Computed values

Experimentally, Rb2PdC2 (P-3m1) has a = 5.357, c = 5.289 Å (298 K, neutron powder diffraction). DFT-PBEsol gives Rb2PdC2 [P-3m1] a length of lattice vector a of 5.339 angstrom, a c lattice constant of 5.233 angstrom, a density of 3.874 g/cm^3 and a mean nearest-neighbour distance of 2.155 angstrom.
DFT (r2SCAN) gives ordered W<sub>0.5</sub>Mo<sub>0.5</sub>O<sub>3</sub> [Cmmm, orthorhombic] (under 5 GPa) a length of lattice vector a of 7.323 angstrom, a lattice constant b of 12.69 angstrom, a c lattice constant of 7.549 angstrom, a density of 5.340 g/cm^3, a mean nearest-neighbour distance of 1.886 angstrom and a shortest center-to-vertex distance in the O coordination polyhedron of 1.881 angstrom.
DFT-PBEsol predicts that ordered Tl<sub>2</sub>CTe<sub>0.5</sub>Se<sub>0.25</sub>S<sub>0.25</sub> [R3m, rhombohedral] has a length of lattice vector a of 4.021 angstrom, a c lattice constant of 85.59 angstrom, a density of 8.517 g/cm^3, a mean nearest-neighbour distance of 2.402 angstrom, a shortest center-to-vertex distance in the S coordination polyhedron of 2.651 angstrom and a longest center-to-vertex distance in the S coordination polyhedron of 2.801 angstrom.
PBE+D3(BJ) gives MoSeTe [P21/m] (+0.8% biaxial strain in the (001) plane) a length of lattice vector a of 6.340 angstrom, a lattice constant b of 3.310 angstrom, a c lattice constant of 13.00 angstrom, a density of 7.469 g/cm^3, a mean nearest-neighbour distance of 2.606 angstrom and a shortest center-to-vertex distance in the Mo coordination polyhedron of 2.499 angstrom.
DFT-PBE gives Co<sub>3</sub>NiCu<sub>2</sub> [Cm, monoclinic] (uniaxial strain ε = +2% along [010]) a length of lattice vector a of 13.16 angstrom, a lattice constant b of 2.554 angstrom, a c lattice constant of 4.308 angstrom, a density of 8.850 g/cm^3, a mean nearest-neighbour distance of 2.448 angstrom and a shortest center-to-vertex distance in the Co coordination polyhedron of 2.401 angstrom.
Experimentally, unstrained CuGaO2 (R-3m) has a density of 6.034 g/cm³ (X-ray). DFT-PBEsol gives CuGaO2 [R3m] (+0.75% uniaxial strain along [11-20]) a length of lattice vector a of 3.239 angstrom, a c lattice constant of 15.56 angstrom, a density of 5.787 g/cm^3, a mean nearest-neighbour distance of 1.897 angstrom, a shortest center-to-vertex distance in the Ga coordination polyhedron of 1.845 angstrom and a longest center-to-vertex distance in the Ga coordination polyhedron of 1.961 angstrom.
DFT-PBEsol predicts that GeSi<sub>5</sub> [P3m1, trigonal] (under 1 GPa) has a length of lattice vector a of 3.861 angstrom, a c lattice constant of 9.447 angstrom, a density of 2.900 g/cm^3, a mean nearest-neighbour distance of 2.353 angstrom, a shortest center-to-vertex distance in the Ge coordination polyhedron of 2.377 angstrom and a longest center-to-vertex distance in the Ge coordination polyhedron of 2.398 angstrom.
DFT-PBEsol predicts that Li<sub>7</sub>Mn<sub>4</sub>CoO<sub>12</sub> [C2, monoclinic] (ε<sub>biax</sub> = +1% in the (001) plane) (remark: not the ground state) has a length of lattice vector a of 5.072 angstrom, a lattice constant b of 8.507 angstrom, a c lattice constant of 9.528 angstrom, a density of 4.238 g/cm^3, a mean nearest-neighbour distance of 1.948 angstrom and a shortest center-to-vertex distance in the Li coordination polyhedron of 1.998 angstrom.
DFT-PBEsol predicts that VAl<sub>3</sub>O<sub>6</sub> [R3, rhombohedral] has a length of lattice vector a of 4.849 angstrom, a c lattice constant of 13.19 angstrom, a density of 4.228 g/cm^3 and a mean nearest-neighbour distance of 1.877 angstrom.
DFT-PBEsol predicts that W<sub>2</sub>MoGe<sub>3</sub>Si<sub>3</sub> [Cm, monoclinic] (uniaxial strain ε = -1.5% along [001]) has a length of lattice vector a of 7.987 angstrom, a lattice constant b of 4.611 angstrom, a c lattice constant of 7.863 angstrom, a density of 10.10 g/cm^3, a mean nearest-neighbour distance of 2.592 angstrom and a shortest center-to-vertex distance in the W coordination polyhedron of 2.564 angstrom.
DFT-PBE gives AgInBi<sub>2</sub> [Immm, orthorhombic] a length of lattice vector a of 3.541 angstrom, a lattice constant b of 4.676 angstrom, a c lattice constant of 13.87 angstrom, a density of 9.267 g/cm^3 and a mean nearest-neighbour distance of 3.012 angstrom.
In the lab, TaN (P-6m2) shows a = 2.933, c = 2.864 Å (WC type, formed under pressure). In the lab, TaN (hexagonal, P-62m) shows a density of 14.36 g/cm³ (theoretical (X-ray) density). DFT-PBEsol predicts that WC-type tantalum nitride has a length of lattice vector a of 2.924 angstrom, a c lattice constant of 2.871 angstrom, a density of 15.23 g/cm^3, a mean nearest-neighbour distance of 2.216 angstrom, a shortest center-to-vertex distance in the N coordination polyhedron of 2.216 angstrom and a longest center-to-vertex distance in the N coordination polyhedron of 2.216 angstrom.
DFT-PBE gives Cs<sub>2</sub>FI [R-3m, rhombohedral] (under 1.5 GPa) a length of lattice vector a of 4.633 angstrom, a c lattice constant of 24.54 angstrom, a density of 4.497 g/cm^3, a mean nearest-neighbour distance of 3.238 angstrom, a shortest center-to-vertex distance in the Cs coordination polyhedron of 3.085 angstrom and a longest center-to-vertex distance in the Cs coordination polyhedron of 3.085 angstrom.
DFT (r2SCAN) predicts that Nb<sub>4</sub>CN<sub>3</sub> [Cmmm, orthorhombic] has a length of lattice vector a of 6.268 angstrom, a lattice constant b of 8.864 angstrom, a c lattice constant of 3.144 angstrom, a density of 8.094 g/cm^3, a mean nearest-neighbour distance of 2.181 angstrom and a shortest center-to-vertex distance in the N coordination polyhedron of 2.218 angstrom.
DFT-PBEsol gives ordered Ba<sub>0.5</sub>Sr<sub>0.5</sub>TiO<sub>3</sub> [Amm2, orthorhombic] (under 4 GPa) a length of lattice vector a of 7.806 angstrom, a lattice constant b of 5.529 angstrom, a c lattice constant of 5.531 angstrom, a density of 5.796 g/cm^3, a mean nearest-neighbour distance of 2.083 angstrom and a shortest center-to-vertex distance in the Sr coordination polyhedron of 2.700 angstrom.
DFT-PBEsol predicts that BaSr<sub>2</sub>Sn<sub>3</sub>O<sub>9</sub> [P4/mmm, tetragonal] has a length of lattice vector a of 4.084 angstrom, a c lattice constant of 12.25 angstrom, a density of 6.604 g/cm^3, a mean nearest-neighbour distance of 2.205 angstrom, a shortest center-to-vertex distance in the Sr coordination polyhedron of 2.861 angstrom and a longest center-to-vertex distance in the Sr coordination polyhedron of 2.888 angstrom.
DFT-PBE predicts that ordered InGa<sub>0.5</sub>Al<sub>0.5</sub>Se<sub>3</sub> [R3, rhombohedral] (uniaxial strain ε = +2% along [0001]) has a length of lattice vector a of 6.719 angstrom, a c lattice constant of 18.72 angstrom, a density of 5.447 g/cm^3, a mean nearest-neighbour distance of 2.617 angstrom, a shortest center-to-vertex distance in the In coordination polyhedron of 2.709 angstrom and a longest center-to-vertex distance in the In coordination polyhedron of 2.945 angstrom.
DFT-PBEsol gives Mo<sub>3</sub>CrN<sub>4</sub> [P-3m1, trigonal] a length of lattice vector a of 2.800 angstrom, a c lattice constant of 10.99 angstrom, a density of 8.811 g/cm^3 and a mean nearest-neighbour distance of 2.106 angstrom.
As measured, FeSn2 (I4/mcm) has a = 6.533 Å (295 K, X-ray diffraction). DFT-PBEsol predicts that FeSn2 [I4/mcm] (spins alternating (001) planes) has a length of lattice vector a of 6.295 angstrom, a c lattice constant of 5.381 angstrom, a density of 9.134 g/cm^3 and a mean nearest-neighbour distance of 2.700 angstrom.
DFT (r2SCAN) gives Ba<sub>2</sub>BiNbO<sub>6</sub> [P4/mmm, tetragonal] (under 5 GPa) a length of lattice vector a of 4.244 angstrom, a c lattice constant of 8.467 angstrom, a density of 7.324 g/cm^3, a mean nearest-neighbour distance of 2.231 angstrom, a shortest center-to-vertex distance in the Nb coordination polyhedron of 1.911 angstrom and a longest center-to-vertex distance in the Nb coordination polyhedron of 2.122 angstrom.
As measured, Ta3N5 (Cmcm) has a = 3.886, b = 10.212, c = 10.262 Å (diffraction, on the paper's own axes). As measured, unstrained Ta3N5 (Cmcm) has a density of 9.85 g/cm³. DFT-PBE gives orthorhombic tantalum(V) nitride (ε<sub>biax</sub> = +1.6% in the (001) plane) a length of lattice vector a of 3.969 angstrom, a lattice constant b of 10.48 angstrom, a c lattice constant of 10.23 angstrom, a density of 9.573 g/cm^3, a mean nearest-neighbour distance of 2.029 angstrom and a shortest center-to-vertex distance in the N coordination polyhedron of 1.977 angstrom.
DFT (r2SCAN) predicts that NbMoAl<sub>10</sub> [R-3, rhombohedral] has a length of lattice vector a of 4.950 angstrom, a c lattice constant of 26.35 angstrom, a density of 4.086 g/cm^3 and a mean nearest-neighbour distance of 2.710 angstrom.
DFT-PBE predicts that In3Ga5N4As4 [P3m1] (-1.5% uniaxial strain along [1-100]) has a length of lattice vector a of 3.715 angstrom, a c lattice constant of 25.22 angstrom, a density of 5.719 g/cm^3, a mean nearest-neighbour distance of 2.224 angstrom, a shortest center-to-vertex distance in the In coordination polyhedron of 2.169 angstrom and a longest center-to-vertex distance in the In coordination polyhedron of 2.618 angstrom.
DFT-PBEsol predicts that Nb2VN3 [C2/m] has a length of lattice vector a of 10.03 angstrom, a lattice constant b of 3.002 angstrom, a c lattice constant of 8.703 angstrom, a density of 7.828 g/cm^3, a mean nearest-neighbour distance of 2.105 angstrom and a β (conventional cell) of 115.5 deg.